First-principles data

Within PBEsol, Mg₈O₇N [I4/mmm] (far pair) is found to have a net spin moment of the cell of 2 μB, a largest spin moment on one atom of 0.473 μB and an interaction energy of the pair (negative for attraction) of -0.299 eV.
A neutral O interstitial defect (Oᵢ) in diamond cubic Si [Fd3̄m] (32-atom cell, from the pure elements) was studied in PBEsol (remark: doubtful: it includes the strain energy of another functional's geometry), where its defect formation energy equals -2.71 eV.
A neutral Sc-site vacancy (VSc) in scandium indium aluminum oxide (ScInAl₂O₆) [R3] (40-atom cell) was studied in PBEsol, where its net spin moment of the cell equals 3 μB and its largest spin moment on one atom equals 0.372 μB.
The (100) face of gallium aluminum arsenide (GaAl₂As₃) [I4̄m2] (8.0 Å film) was studied in PBE, where its electron affinity equals 4.16 eV.
A neutral Ru-on-Al antisite in LaRu2Al2B [P4/mmm] (24-atom cell, from the pure elements) was studied in optB88-vdW (remark: doubtful: it includes the strain energy of another functional's geometry), where its defect formation energy equals 2.21 eV.
AlInGaAs3 [Cc] was studied in PBE, where its volume equals 25.7 Å³ per atom.
scandium indium nitride (Sc₅InN₆) [C2/m] was studied in PET-MAD-S 1.6 (machine-learned potential), where its lowest optical phonon at the zone centre (negative if imaginary) equals 135.8 cm⁻¹.
Ge2SSe [P21/m] was studied in rVV10, where its volume equals 23.6 Å³ per atom.
Within rev-vdW-DF2, a 2D sheet of MoSeTe [P3m1] (1 layer) (remark: doubtful) is found to have an electron affinity of 4.39 eV.
Within LDA, the (112̄0) face of PbSiGe₂ [R3m] (8.5 Å film) (remark: doubtful: it includes the strain energy of another functional's geometry) is found to have a surface energy of 0.77 J/m².
The (11-20) surface of Al2AsSb [R3m] (8.4 Å film) was studied in SevenNet-0 (machine-learned potential), where its surface energy equals 0.45 J/m².
ordered CdSe₀.₅Te₀.₅ [Pmn2₁] was studied in r2SCAN, where its volume equals 32.0 Å³ per atom.
Ga₂Al₃P₃As₂ [Imm2] was studied in PBE0@PBE, where its calculated smallest direct gap equals 2.935 eV.
Within HSE06, the (010) surface of TiGeO4 [Cmmm] (9.6 Å film) is found to have a calculated band gap of 2.31 eV.
A 2D sheet of WMoS₂Se₂ [Cm] (1 layer) was studied in HSE06@PBE, where its electron affinity equals 3.34 eV.
Within RPBE, the (111) face of bcc Fe [Im3̄m] (6.4 Å film) (remark: doubtful: it includes the strain energy of another functional's geometry) is found to have a surface energy of 2.49 J/m². As measured, Fe (bcc, Im-3m) has a mean surface energy of 2.1 J/m².
A (001)-cut slab of intermetallic PtNi₂ (about 12 Å thick ({110} on the underlying cubic axes), with Pd for the outermost Ni) was studied in PBEsol, where its density of states within about 0.2 eV of the Fermi level equals 1.548 states/eV per atom, its spin polarisation near the Fermi level equals -47.59 % and its largest spin moment on one atom equals 0.745 μB.
The (110) face of alpha-CuInSe₂ (6.1 Å film) was studied in HSE06, where its ionization potential equals 5.84 eV. In the lab, CuInSe2 (I-42d) shows an ionisation energy of 5.65 eV (single crystal, (011) face, photoelectron spectroscopy).
Within MACE-MPA-0 (machine-learned potential), the (110) face of TiGeSi [F222] (8.5 Å film) is found to have a surface energy of 1.93 J/m².
Within LDA, the (111) face of fcc Co (12.0 Å film) (remark: doubtful: it includes the strain energy of another functional's geometry) is found to have a surface energy of 2.64 J/m². Experimentally, Co (Fm-3m) has a mean surface energy of 2.282 J/m² (high temperature, near melting point).
GeS₂-II was studied in r2SCAN, where its calculated band gap equals 2.75 eV. Measurements on GeS2 (phase not stated) find a band gap of 3.4 eV.
Within MACE-MPA-0 (machine-learned potential), the (100) surface of RbZrFeAs2 [I-4m2] (6.3 Å film) is found to have a surface energy of 0.79 J/m².
A (001)-cut slab of intermetallic PdAu (about 12 Å thick ({111} on the underlying cubic axes), with Ag for the outermost Pd) was studied in WC, where its density of states within about 0.2 eV of the Fermi level equals 0.390 states/eV per atom.
Cl substituting for S (3-fold site) in Mo6SnS8 [R-3] (1 in 16) was studied in LDA (remark: doubtful: it includes the strain energy of another functional's geometry), where its substitution energy equals -0.29 eV.